HSEsol run on tetragonal TaRuAu (I4mm, no. 107) finished: computed bandgap = 0.32 eV
HSE06+D3 run on monoclinic In2Te2S3 (C2/m, no. 12) finished: computed bandgap = 1.05 eV
HISS run on V3PO7, (11-20) thin film, slab thickness of about 8 Å, indexed in the ordered cell, V atoms nearest the surface replaced with Ti finished: computed bandgap = 3.01 eV
DFT-PBEsol run on orthorhombic InAlAsSb (Pmmn, no. 59), (100) slab, t_film = 17.5 Å finished: computed bandgap = 0.00 eV
hybrid DFT (HSE06) run on RhZn, (110) film, about 10 Å thick, with Ni for the outermost Rh finished: computed bandgap = 0.00 eV
M05-2X run on tetragonal Zn4SSeTe2 (I-42m, no. 121) finished: computed bandgap = 4.22 eV
HISS run on Cs2NaFeCl6 double perovskite (Fm-3m) finished: computed bandgap = 3.89 eV [expt.: optical gap = 2.1 eV (roughly, at room temperature, by optical absorption and photoluminescence, on a single crystal)]
r2SCAN+D4 run on tetragonal Au5Ag4 (I4/mmm, no. 139), (100) slab, t_film = 13.0 Å finished: computed bandgap = 0.00 eV
HSE12 run on tetragonal PrAgSb2 (P4/nmm, no. 129) finished: computed bandgap = 0.00 eV
hybrid DFT (HSE06) run on rhombohedral Pd3S2 (R32, no. 155), (10-11) slab, t_film = 13.1 Å finished: computed bandgap = 0.00 eV
HISS run on monoclinic CdHg2Te3 (Cc, no. 9) finished: computed bandgap = 0.72 eV
hybrid DFT (HSE06) run on orthorhombic Cu2SiTe3 (Fdd2, no. 43), (010) slab, t_film = 6.2 Å finished: computed bandgap = 0.00 eV
WC run on alpha-Zr2N2S, (11-20) slab, t_film = 7.2 Å finished: computed bandgap = 0.85 eV [expt.: Zr2N2S (P63/mmc): optical gap = 2.9 eV (film, nanostructure, 99 nm, ellipsometry)]
DFT-PBEsol run on hexagonal KPbBi (P63mc, no. 186), (11-20) slab, t_film = 9.3 Å finished: computed bandgap = 0.00 eV
hybrid DFT (HSE06) run on WSnS4 (Cm), sheet, 1 layer finished: computed bandgap = 0.00 eV
optB88-vdW run on rhombohedral BaPb3 (R-3m, no. 166), (0001) slab, t_film = 22.9 Å finished: computed bandgap = 0.00 eV [expt.: bulk BaPb3 (R-3m): band gap = 0 eV (a metal, no gap)]